{"formula": "Cs2CuInBr6", "sg": "Fm-3m", "xc": "DFT (LDA)", "V/N [Å3/atom]": 29}
{"formula": "NaCl-type erbium antimonide", "xc": "PET-OMat-S (machine-learned potential)", "V/N [Å3/atom]": 29, "lab value": "volume = 28.46 Å³/atom (diffraction)"}
{"formula": "lutetium fluoride (LuF₃)", "sg": "Pm3̄m", "xc": "AM05", "V/N [Å3/atom]": 20}
{"formula": "cubic perovskite NbSrO₃", "case": "at 5 GPa", "xc": "DFT (PBE)", "V/N [Å3/atom]": 13, "lab value": "NbSrO3 (Pnma) at ambient pressure: volume = 13.07 Å³/atom (diffraction)"}
{"formula": "rhombohedral lanthanum aluminate", "sg": "R3̄c", "case": "+1.6% uniaxial strain along [1-100]", "xc": "DFT (PBE)", "V/N [Å3/atom]": 11, "lab value": "unstrained LaAlO3 (R-3c): volume = 10.85 Å³/atom (diffraction)"}
{"formula": "B3 beryllium sulfide", "xc": "SCAN", "V/N [Å3/atom]": 14}
{"formula": "rock-salt AgCl", "sg": "Fm-3m", "case": "+1.5% biaxial strain in the (110) plane", "xc": "RPBE", "V/N [Å3/atom]": 24, "lab value": "unstrained AgCl (Fm-3m): volume = 21.33 Å³/atom (diffraction)"}
{"formula": "PbSrTi2O6", "sg": "P4mm", "xc": "WC", "V/N [Å3/atom]": 12}
{"formula": "spinel cobalt chromite", "sg": "Fd3̄m", "case": "-0.8% biaxial strain in the (001) plane", "xc": "DFT (PBEsol)", "V/N [Å3/atom]": 10, "lab value": "unstrained CoCr2O4 (Fd-3m): volume = 10.34 Å³/atom (diffraction)"}
{"formula": "Ti3MoAl8", "sg": "Imm2", "case": "-1.5% biaxial strain in the (001) plane", "xc": "DFT (r2SCAN)", "V/N [Å3/atom]": 15}
{"formula": "Cu₃In₃N₂Bi₂", "sg": "P4mm", "xc": "DFT (PBE)", "V/N [Å3/atom]": 20}
{"formula": "Al₂GaInAsP₂Sb", "sg": "Pm", "xc": "WC", "V/N [Å3/atom]": 25}
{"formula": "FeSi-type OsSi", "sg": "P213", "xc": "DFT (PBE)", "V/N [Å3/atom]": 14, "lab value": "volume = 13.22 Å³/atom (diffraction)"}
{"formula": "ZnHgTe₂", "sg": "P4̄m2", "case": "+3% biaxial strain in the (110) plane", "xc": "Stillinger-Weber (force field)", "V/N [Å3/atom]": 32}
{"formula": "Sc₃LiNa₂S₆", "sg": "P2/m", "case": "at 10 GPa", "xc": "RPBE", "V/N [Å3/atom]": 17}
{"formula": "NiPt₃Ge₂Si₂", "sg": "Pm", "case": "-3% biaxial strain in the (001) plane", "xc": "DFT (PBEsol)", "V/N [Å3/atom]": 14}
{"formula": "Al₄AgCoRu₂", "sg": "R3̄m", "xc": "DFT (PBE)", "V/N [Å3/atom]": 14}
{"formula": "indium antimonide (InSb)", "xc": "DFT (r2SCAN)", "V/N [Å3/atom]": 35, "lab value": "volume = 33.98 Å³/atom (diffraction)"}
{"formula": "CdGa9", "sg": "Amm2", "case": "at 2.5 GPa", "xc": "DFT (PBEsol)", "V/N [Å3/atom]": 18}
{"formula": "TiSi₄C₅", "sg": "Imm2", "xc": "PET-MAD-S 1.6 (machine-learned potential)", "V/N [Å3/atom]": 11}
{"formula": "Ni₂GeSi", "sg": "Pmm2", "xc": "MS2", "V/N [Å3/atom]": 12}
{"formula": "CuCoSi₂", "sg": "Pmc2₁", "case": "+1.5% biaxial strain in the (001) plane", "xc": "DFT (PBEsol)", "V/N [Å3/atom]": 12}
{"formula": "lead zirconate (PbZrO₃)", "sg": "Cmcm", "xc": "DFT (PBEsol)", "V/N [Å3/atom]": 14, "lab value": "PbZrO3 (Pbam): volume = 14.27 Å³/atom (100 K, diffraction)"}
{"formula": "GeSc₂Se₂Te₂", "sg": "I4̄m2", "case": "-1% biaxial strain in the (001) plane", "xc": "DFT (PBEsol)", "V/N [Å3/atom]": 25}
{"formula": "AlGa₂InSb₄", "sg": "R3m", "xc": "DFT (r2SCAN)", "V/N [Å3/atom]": 31}
{"formula": "Mg₄SSeTe₂", "sg": "P4̄2m", "xc": "DFT (PBEsol)", "V/N [Å3/atom]": 29}
{"formula": "ZnCdTe₂", "sg": "P3m1", "xc": "DFT (PBE)", "V/N [Å3/atom]": 33}
{"formula": "zinc-blende GaAs", "sg": "F-43m", "case": "+0.75% biaxial strain in the (110) plane", "xc": "GFN1-xTB (tight binding)", "V/N [Å3/atom]": 24, "lab value": "unstrained GaAs (F-43m): volume = 22.59 Å³/atom (diffraction)"}
{"formula": "wurtzite indium arsenide", "sg": "P6₃mc", "xc": "DFT (PBEsol)", "V/N [Å3/atom]": 28, "lab value": "InAs (F-43m): volume = 27.79 Å³/atom (diffraction)"}
{"formula": "alpha-quartz germanium dioxide", "sg": "P3₂21", "xc": "DFT (PBE)", "V/N [Å3/atom]": 14, "lab value": "volume = 13.53 Å³/atom (diffraction)"}
{"formula": "Mg2Mn3AlTe8", "sg": "R-3m", "xc": "DFT (PBEsol)", "V/N [Å3/atom]": 28}
{"formula": "La2Ta2O9", "sg": "C2/m", "xc": "MACE-MPA-0 (machine-learned potential)", "V/N [Å3/atom]": 15}